First-principles data

| compound | space group | system | functional | remark | result | experiment |
|---|---|---|---|---|---|---|
| wurtzite MgTe | - | under biaxial strain of +2% in the (11-20) plane | SCAN | - | calculated E_g 2.83 eV | unstrained MgTe (β, wurtzite, P63mc): band gap = 3.49 eV (direct) |
| AlBN2 | P3m1, trigonal | - | PBE+D2 | - | CBM effective mass 0.50 m_e | - |
| InAlS3 | Cm, monoclinic | - | TASK | - | calculated lowest direct band-gap energy E_dir 2.984 eV | - |
| cubic CsPbBr3 | Pm-3m | +0.75% biaxial strain in the (001) plane | GW (G0W0 from PBE) | - | calculated E_g 2.24 eV | - |
| SnSSe | - | 2D slab | HSE06@PBE | doubtful: the step to a band edge, which was taken from another method's bands, may not hold here | calculated lowest direct band-gap energy E_dir 0.792 eV | - |
| Ta2O5 | Cmmm, orthorhombic | under biaxial strain of +0.75% in the (001) plane | r2SCAN0 | - | calculated E_g 4.64 eV | Ta2O5 (phase not stated): band gap = 4.0 eV (n-type) |
| Zn2NCl | P3m1 | +1% biaxial strain in the (0001) plane | PBE+D3(BJ) | without LO-TO splitting | top zone-centre optical mode 587 cm⁻¹ | - |
| Ga4P3As | Cm | - | HSE06@PBE | - | calculated lowest direct band-gap energy E_dir 2.234 eV | - |
| Y3Si6N11 | P4bm, tetragonal | under biaxial strain of -0.75% in the (110) plane | PBEsol | - | reciprocal of the direction-averaged inverse hole effective mass 1.536 m_e; energy relative to the unstrained structure 1.558 meV per atom; mean in-plane stress σ_∥ (positive = tensile) -2.657 GPa | - |
| GaIn2Sb3 | P3m1, trigonal | - | PET-OMat-S (machine-learned potential) | - | C44 16.19 GPa | - |
| NbW2SiGe5 | Cm, monoclinic | - | PET-MAD-S 1.6 (machine-learned potential) | - | bulk elastic modulus 162 GPa | - |
| InGaZnO4 | R3m, rhombohedral | under biaxial strain of +2% in the (0001) plane | PBE | - | CBM effective mass 0.19 m_e | unstrained InGaZnO4 (amorphous): electron mass = 0.34 m_e |
| Gd3Al5SnO14 | P321, trigonal | - | PBE+U | - | calculated E_g sampled on the k-grid (possibly larger than the full-zone gap, set to 0 when less than 0.1 eV) 3.74 eV | - |
| wurtzite GaN | P63mc | -1% uniaxial strain along [1-100] | GFN1-xTB (tight binding) | - | atomic volume 12.9 Å3/atom | unstrained GaN (P63mc): volume = 11.52 Å³/atom (diffraction) |
| chalcopyrite ZnSiAs2 | - | under biaxial strain of -3% in the (001) plane | PBE0@PBE | - | calculated lowest direct band-gap energy E_dir 2.575 eV | unstrained ZnSiAs2 (I-42d): smallest direct gap = 2.13 eV (300 K, A transition, electroreflectance) |
| WS2 | - | sheet, +1% uniaxial strain in its plane, at right angles to a shortest lattice vector | MACE-MPA-0+D3(BJ) (machine-learned potential) | - | lowest zone-center optical phonon frequency (negative if imaginary) 265.6 cm⁻¹ | - |